DFT results

When calcium trisulfide (Aea2) is calculated with DFT-PBEsol (remark: without LO-TO splitting), the ω_max(Γ) is 480 cm^-1.

When CsNa2Bi (Pmmn) (-1.5% uniaxial strain along [010]) is calculated with DFT-PBEsol (remark: without LO-TO splitting), the ω_max(Γ) is 179 cm^-1.

We ran r2SCAN+D3(BJ) on ZrTe2S (P21/m) (remark: without LO-TO splitting) and found that its ω_max(Γ) is 323 cm^-1.

We ran PET-OMat-S (machine-learned potential) on CdHfN2 (R-3m) (remark: without LO-TO splitting) and found that its ω_max(Γ) is 709 cm^-1.

When Zn5Au (P-62m) is calculated with DFT (r2SCAN) (remark: without LO-TO splitting), the ω_max(Γ) is 205 cm^-1.

Experimentally, YInO3 (P63cm) has a highest zone-centre phonon of 611 cm⁻¹ (powder, 295 K, Raman). When yttrium indate (P63/mmc) is calculated with hybrid DFT (HSE06) (remark: without LO-TO splitting), the ω_max(Γ) is 635 cm^-1.

When PdBa2 (I4/mmm) is calculated with AM05 (remark: without LO-TO splitting), the ω_max(Γ) is 100 cm^-1.

When BaBiO3 (breathing-distorted perovskite, C2/m) is measured, the highest zone-centre phonon is 565 cm⁻¹ (Raman scattering). When barium bismuth oxide (R3) is calculated with DFT (r2SCAN) (remark: without LO-TO splitting), the ω_max(Γ) is 557 cm^-1.

When O1-NiO2 (P-3m1) (+1.6% uniaxial strain along [1-100], other dimensions held) is calculated with DFT (LDA) (remark: doubtful: it relaxed to a cell whose proportions differ from the given one's by over 8%; without LO-TO splitting), the ω_max(Γ) is 654 cm^-1.

When Sn2Cd3SSe4 (R3m) is calculated with DFT (r2SCAN) (remark: without LO-TO splitting), the ω_max(Γ) is 214 cm^-1.

When CdSiF6 (R-3) is calculated with DFT-PBEsol (remark: without LO-TO splitting), the ω_max(Γ) is 688 cm^-1.

We ran DFT-PBEsol on chalcopyrite zinc tin diphosphide (I-42d) (uniaxial [001] strain of +1.6%) (remark: without LO-TO splitting) and found that its ω_max(Γ) is 347 cm^-1.

When ordered Mg0.5Cd0.25Zn0.25Te (Cm) (uniaxial [010] strain of -0.75%) is calculated with DFT-PBEsol (remark: without LO-TO splitting), the ω_max(Γ) is 265 cm^-1.

When SrPdO3 (C2/m) is calculated with r2SCAN+D3(BJ)-ATM (remark: without LO-TO splitting), the ω_max(Γ) is 623 cm^-1.

When Ta2CAs (R3m) is calculated with PET-MAD-S 1.6 (machine-learned potential) (remark: without LO-TO splitting), the ω_max(Γ) is 552 cm^-1.

When Y2ZnSi (Amm2) is calculated with hybrid DFT (HSE06) (remark: without LO-TO splitting), the ω_max(Γ) is 282 cm^-1.

When ordered Si0.5Ge0.25Sn0.25 (R-3m) is calculated with hybrid DFT (HSE06) (remark: without LO-TO splitting), the ω_max(Γ) is 474 cm^-1.

We ran DFT-PBEsol on Ti4RuPd (P4/mmm) (remark: without LO-TO splitting) and found that its ω_max(Γ) is 330 cm^-1.

We ran DFT-PBEsol on TiIn2F6 (C2/m) (+4.5% [001]/[010] shear strain) (remark: without LO-TO splitting) and found that its ω_max(Γ) is 574 cm^-1.

We ran PET-MAD-S 1.6+D3(BJ) (machine-learned potential) on MgPb2I6 (C2/m) (+1.5% uniaxial strain along [010]) (remark: without LO-TO splitting) and found that its ω_max(Γ) is 205 cm^-1.

We ran DFT (r2SCAN) on Ag4Rh (I4/m) (remark: without LO-TO splitting) and found that its ω_max(Γ) is 171 cm^-1.

When unstrained BS (rhombohedral layered r-BS, R-3m) is measured, the highest zone-centre phonon is 1041 cm⁻¹ (powder, Raman scattering). When boron monosulfide (P-3m1) (in the unit cell of BSe) is calculated with rVV10 (remark: without LO-TO splitting), the ω_max(Γ) is 995 cm^-1.

When Ti2Zr2N3 (C2/m) is calculated with DFT-PBEsol (remark: without LO-TO splitting), the ω_max(Γ) is 583 cm^-1.

We ran DFT-PBEsol on Ba3Sr3P3ICl2 (Cm) (-1.2% biaxial strain in the (001) plane) (remark: without LO-TO splitting) and found that its ω_max(Γ) is 252 cm^-1.

When rock-salt TaC (Fm-3m) is calculated with PET-MAD-S 1.6 (machine-learned potential) (remark: without LO-TO splitting), the ω_max(Γ) is 516 cm^-1.

We ran optPBE-vdW on GaTeCl (P21/m) (remark: without LO-TO splitting) and found that its ω_max(Γ) is 368 cm^-1.

When Sc2SbSe (R-3m) is calculated with PET-OMat-S (machine-learned potential) (remark: without LO-TO splitting), the ω_max(Γ) is 225 cm^-1.

When Zn5Se3Te2 (Imm2) is calculated with DFT (r2SCAN) (remark: without LO-TO splitting), the ω_max(Γ) is 224 cm^-1.

We ran PET-OMat-S (machine-learned potential) on Si3Ge7 (R3m) (-2% biaxial strain in the (0001) plane) (remark: without LO-TO splitting) and found that its ω_max(Γ) is 477 cm^-1.

When Cu4Ag (I4/m) is calculated with DFT (r2SCAN) (remark: without LO-TO splitting), the ω_max(Γ) is 213 cm^-1.

We ran hybrid DFT (HSE06) on AlCuRh2 (P4/mmm) (remark: without LO-TO splitting) and found that its ω_max(Γ) is 303 cm^-1.

When CsKNaSb (P-3m1) is calculated with DFT (LDA) (remark: without LO-TO splitting), the ω_max(Γ) is 156 cm^-1.